Simulation summary

As measured, undoped Zn2SiO4 (willemite, R-3) has a band gap of 5.4 eV. Within HSE03, a neutral Si interstitial in Zn2SiO4 (I-42d) (28-atom cell) is found to have a computed widest gap near the Fermi level of 2.171 eV and a computed gap between filled and empty levels of 2.171 eV.
indium gallium sulfide (InGaS2) (R3m) was studied in DFT-PBEsol, where its computed widest gap near the Fermi level equals 0.845 eV and its computed gap between filled and empty levels equals 0.845 eV.
Within DFT-PBEsol, P incorporated on the As sublattice (PAs) (site 2 of 4) in gallium aluminum arsenide (GaAl5As6) (Pmm2) (substituted fraction x = 1/12) is found to have a computed widest gap near the Fermi level of 1.308 eV and a computed gap between filled and empty levels of 1.308 eV.
Within DFT (LDA), Cd3 S2 Se1 (P3m1) is found to have a computed widest gap near the Fermi level of 0.407 eV and a computed gap between filled and empty levels of 0.407 eV.
Within hybrid DFT (HSE06), As substituting for Te in a sheet of Al2TeSe (1 in 9) is found to have a computed widest gap near the Fermi level of 1.232 eV, a computed gap between filled and empty levels of 0.912 eV, a net spin moment of the cell of 1 μB and a largest spin moment on one atom of 0.289 μB.
lead hafnium titanium oxide (Pb2HfTiO6) (Pmm2) was studied in DFT-PBE, where its computed widest gap near the Fermi level equals 2.409 eV and its computed gap between filled and empty levels equals 2.409 eV.
Within DFT-PBEsol, In2GaAlO6 (P-6m2) is found to have a computed widest gap near the Fermi level of 1.537 eV and a computed gap between filled and empty levels of 1.537 eV.
Fe incorporated on the Al sublattice (FeAl) in Al1 B1 N2 (P3m1) (-1.6% biaxial strain in the (0001) plane, 1/9 doping) was studied in hybrid DFT (HSE06) (remark: doubtful), where its computed widest gap near the Fermi level equals 3.110 eV.
Within PBE0, Bi1 Sb3 Se3 Te3 (Cm) is found to have a computed widest gap near the Fermi level of 0.587 eV and a computed gap between filled and empty levels of 0.587 eV.
Experiment gives Mo2 Se3 Te1 (alloy, P63/mmc) an optical gap of 1.42 eV (1 layer, photoluminescence peak). Mo2 Se3 Te1 (P3m1) was studied in PBE0, where its computed widest gap near the Fermi level equals 1.753 eV and its computed gap between filled and empty levels equals 1.753 eV.
In experiments on Mo1 S2 Se2 W1 (alloy, P63/mmc), the optical gap is 1.74 eV (nanostructure, UV-Vis absorbance). Within DFT-PBEsol, Cl incorporated on the S sublattice (ClS) (next to 3 Mo) in Mo1 S2 Se2 W1 (P3m1) (-1.5% biaxial strain in the (0001) plane, 1/8 doping) is found to have a computed widest gap near the Fermi level of 0.532 eV and a computed gap between filled and empty levels of 0.000 eV.
Experimentally, Ga2AlN3 (alloy, P63mc) has a band gap of 4.09 eV (film, photoluminescence peak). Within DFT-PBE, Si incorporated on the Ga sublattice (SiGa) (site 2 of 2) in gallium aluminum nitride (Ga2AlN3) (P3m1) (substituted fraction x = 1/8) is found to have a computed widest gap near the Fermi level of 2.149 eV and a computed gap between filled and empty levels of 0.000 eV.